Task: estimate the PBEsol result for Sc_Nb in Hf3Nb2Al3 (P63/mcm) (25% Sc-doped).
Answer: a-axis lattice constant 8.030 Å, c 5.363 Å, avg. dopant–NN distance (8 neighbors) 2.789 Å and relative variation of the volume per atom 1.597 %

Task: estimate the PBE result for Al7As4Sb3 (R3m).
Answer: a-axis lattice constant 4.204 Å and c 72.23 Å

Task: estimate the SevenNet-0 (machine-learned potential) result for ZrGeTe (P4/nmm).
Answer: cell volume per atom 22 Å^3/atom
In experiments on ZrGeTe (P4/nmm), the volume is 21.42 Å³/atom (diffraction).

Task: estimate the PBE result for ScIn2Ga3N6 (Cm).
Answer: E_form -0.4 eV per atom

Task: estimate the PBE result for Ga substituting for Zn in K4ZnP2 (R-3m) (under +3% of biaxial strain in the (0001) plane (on the ordered crystal's own axes), 1 in 4) (remark: doubtful: the moment doesn't fit the electron count, so bands are partly filled on this k-mesh).
Answer: net spin magnetic moment per cell 0.736 μB and largest local spin magnetic moment μ_spin 0.120 μB

Q: What does PBE give for InGa3O6 (R3) (remark: doubtful: it includes the strain energy of another functional's geometry)?
A: The E_form is -1.7 eV per atom.

Q: What does PBEsol give for the (100) SnGeSi surface (Imm2) (H-terminated 4.1 Å slab)?
A: The conduction band minimum below the vacuum level is 3.6 eV.

Task: estimate the RPBE result for the (11-20) GaAlSb2 surface (R3m) (4.4 Å thick film).
Answer: conduction band minimum below the vacuum level 3.7 eV

Q: What does PBEsol give for Hf_Ta in lanthanum tantalate (Cmc21) (1/4 substitution)?
A: The net spin magnetic moment per cell is 0.998 μB and the largest local spin magnetic moment μ_spin is 0.090 μB.

Q: What does PBEsol give for Hf5ZrN6O3 (Cm)?
A: The mass per unit volume is 10.57 g cm⁻³, the mean nearest-neighbour distance is 2.102 Å, the a-axis lattice constant is 13.48 Å, the cell length b is 3.249 Å, the c is 8.128 Å and the conventional-cell β is 99.87 °.

Q: What does r²SCAN give for the (100) surface of NaGa4 (I4/mmm) (4.2 Å film) (remark: doubtful)?
A: The electronic density of states near the Fermi level (within about 0.2 eV) is 0.267 states/eV per atom.

Task: estimate the LDA result for the (100) CoNiSi4 surface (Pmmn) (5.7 Å thick film) (remark: doubtful).
Answer: electronic density of states near the Fermi level (within about 0.2 eV) 0.511 states/eV per atom

Q: What does r²SCAN give for neutral Se_Te in Cd4S2SeTe (Pm) (supercell of 32 atoms)?
A: The calculated maximum bandgap in the neighbourhood of the Fermi energy is 0.832 eV and the calculated energy of the lowest unoccupied state relative to the highest occupied state is 0.832 eV.

Task: estimate the WC result for zinc-blende AlP (F-43m).
Answer: calculated VBM–CBM gap 1.5 eV
In experiments on AlP (F-43m), the band gap is 2.5 eV (300 K).

Task: estimate the PBEsol result for the (010) surface of TiPtSi2 (Pmn21) (10.9 Å film).
Answer: mean nearest-neighbour distance 2.490 Å, extent of the slab's atomic coordinates along the surface normal 9.358 Å and shortest interatomic contact 2.421 Å

Q: What does optB88-vdW give for the (110) MoGeSi surface (I4mm) (4.6 Å thick film) (remark: doubtful: it includes the strain energy of another functional's geometry)?
A: The surface energy is 1.9 J m-2.